First-principles data

Q: What does HSE12 give for a thin (111)-oriented layer of PtFr₂I₆ (slab thickness of about 13 Å, surface indexed in the ordered cell)?
A: The E_vac − E_VBM is 6.2 eV.

Task: estimate the PBEsol+D3(BJ) result for a neutral Cs vacancy (site 2 of 2) in LiNa₃Cs₂As₂ in Pm (relative to the pure elements, supercell of 32 atoms) (remark: doubtful: it includes the strain energy of another functional's geometry).
Answer: E_f 2.0 eV

Task: estimate the HISS result for Pt₄NiPd₄ in I4/mmm (remark: doubtful).
Answer: excess enthalpy over a mechanical mixture of I4/mmm Pd₄Ni₅ and I4/mmm Pd₄Pt₅ -108.3 meV/atom

Q: What does r²SCAN+rVV10 give for a neutral Ag-on-Ni antisite in NiAgAl3 in P3m1 (45-atom cell, from the pure elements)?
A: The E_f is 1.9 eV.

Q: What does LAK give for Pt substituting for Rh in KRhO2 in R-3m (1 in 7) (remark: doubtful: it includes the strain energy of another functional's geometry)?
A: The substitutional energy is 2.2 eV.

Q: What does HSE06+D3(BJ) give for Ni₂TaS₃ in P2₁/m (remark: doubtful: it includes the strain energy of another functional's geometry)?
A: The formation energy is -0.8 eV atom⁻¹.

Q: What does PBEsol give for a (010) film of Rh3CuZn2 (about 13 Å thick ({110} on the underlying cubic axes), with Ni for the outermost Cu)?
A: The average nearest-neighbor distance is 2.527 angstrom, the thickness d from the bottommost to the topmost atom is 10.90 angstrom and the nearest-neighbor distance between a substituted site and the rest of the film is 2.462 angstrom.

Task: estimate the HSEsol result for a (010) slab of lithium metatitanate in C2/c (slab thickness = 8.6 Å).
Answer: E_vac − E_VBM 7.5 eV

Q: What does HSE06 give for a (001) slab of Co₃FeGe in Cmcm (slab thickness = 7.9 Å) (remark: doubtful: it includes the strain energy of another functional's geometry)?
A: The surface formation energy is 1.9 J/m^2.

Task: estimate the r2SCAN result for Ni incorporated on the Cu sublattice (next to 4 Au, 4 Cu and 4 Zn) in Zn₃Cu₃Au₂ in Pmmm (substituted fraction x = 1/12).
Answer: substitutional energy 0.1 eV

Q: What does r2SCAN give for the (001) surface of Ti2TaNbO8 in Immm (10.1 Å film)?
A: The surface formation energy is 0.7 J/m^2.

Task: estimate the r2SCAN result for Co substituting for Ru in TiRu4Al3 in I4/mmm (1 in 16).
Answer: unit-cell parameter a 4.243 angstrom, cell parameter along the c axis 11.95 angstrom, average bond length at the dopant site (14 nearest neighbors) 2.749 angstrom and relative change in volume per atom -0.756 %

Q: What does r²SCAN+rVV10 give for the (101) surface of Ti5NiGa4 in P4/mmm (11.0 Å film) (remark: doubtful)?
A: The surface formation energy is 2.3 J/m^2.

Task: estimate the HSE06 result for Hf incorporated on the Ti sublattice (site 3 of 3) in Ti₃SiO₈ in Pm (substituted fraction x = 1/6).
Answer: substitutional energy -0.7 eV

Q: What does HSE06 give for a (101) slab of Ti₆CBi₂ in I4/mmm (slab thickness = 14.5 Å) (remark: doubtful: it includes the strain energy of another functional's geometry)?
A: The surface formation energy is 1.2 J/m^2.

Task: estimate the optPBE-vdW result for Ga₂ZnPt₂ in P4/mbm.
Answer: density of states within about 0.2 eV of the Fermi energy 0.196 states/eV per atom

Task: estimate the r2SCAN result for AlCu₂TeSe₂ in Cmc2₁.
Answer: density of states within about 0.4 eV of the Fermi energy 0.543 states/eV per atom

Q: What does HSE06 give for a (101̄0) slab of V₂Nb in P6₃/mmc (slab thickness = 13.1 Å)?
A: The calculated band gap Eg is 0.0 eV.

Q: What does HSE06 give for the (100) surface of BiInSe3 in Pnma (14.7 Å film)?
A: The calculated smallest valence-to-conduction band gap at the same k-point is 1.714 eV.

Task: estimate the r2SCAN result for a (112̄0) slab of SnPb₂STe₂ in P3m1 (slab thickness = 8.8 Å).
Answer: E_vac − E_VBM 4.7 eV

Q: What does HSE06 give for the (11-20) surface of SrAu2AgZn2 in P-3m1 (4.5 Å film)?
A: The calculated band gap Eg is 0.0 eV.

Q: What does DD-r²SCANH give for delafossite silver aluminum oxide in R3̄m?
A: The calculated width of the largest electronic gap close to EF is 3.338 eV and the calculated occupied-unoccupied gap is 3.338 eV.
As measured, it has an optical gap of 3.6 eV (powder, diffuse reflectance).

Q: What does r2SCAN give for a thin (001)-oriented layer of TcSr₂O₄ (approximately 13 Å thick, with Ba on the outermost Sr sites)?
A: The density of states within about 0.2 eV of the Fermi energy is 0.301 states/eV per atom.

Q: What does BEEF-vdW give for a (110) film of PtAg (about 8 Å thick ({100} on the underlying cubic axes), with Cd for the outermost Ag) (remark: doubtful)?
A: The density of states within about 0.2 eV of the Fermi energy is 0.642 states/eV per atom.

Task: estimate the vdW-DF2 result for the (001) surface of Pb2RuBiO6 in P21/c (16.6 Å film) (remark: not the ground state).
Answer: work function 4.6 eV

Task: estimate the SG4 result for CuAuBa₂As₂ in P6̄m2 (remark: doubtful: it includes the strain energy of another functional's geometry).
Answer: formation energy -0.8 eV atom⁻¹

Task: estimate the PBEsol+DMFT result for Ni₂Co₆Fe in C2/m.
Answer: maximum long-time d-shell magnetic moment in the paramagnetic phase 2.142 μ_B and maximum instantaneous local moment of a d shell 2.546 μ_B

Q: What does HISS give for a (100) slab of Cu₃Ni in I4/mmm (slab thickness = 8.9 Å)?
A: The calculated band gap Eg is 0.0 eV.
Experimentally, bulk Cu0.75Ni0.25 (alloy, Fm-3m) has a band gap of 0 eV (metallic, no gap).

Task: estimate the PBEsol+SOC result for Cu₂NiIr in P4mm.
Answer: density of states within about 0.2 eV of the Fermi energy 0.994 states/eV per atom

Q: What does HSE06 give for a (112̄0) slab of AuPt₂Fe in R3̄m (slab thickness = 6.9 Å) (remark: doubtful: it includes the strain energy of another functional's geometry)?
A: The surface formation energy is 1.6 J/m^2.

Task: estimate the r2SCAN result for a neutral Ti vacancy in MnB₂TiO₆ in R3̄ (supercell size: 40 atoms).
Answer: average nearest-neighbor outward relaxation at the defect site 0.382 angstrom and greatest distance moved by any host atom 0.443 angstrom

Q: What does r²SCAN+D4 give for a (112̄0) slab of LaRbS₂ in R3̄m (slab thickness = 6.4 Å)?
A: The E_vac − E_VBM is 4.2 eV.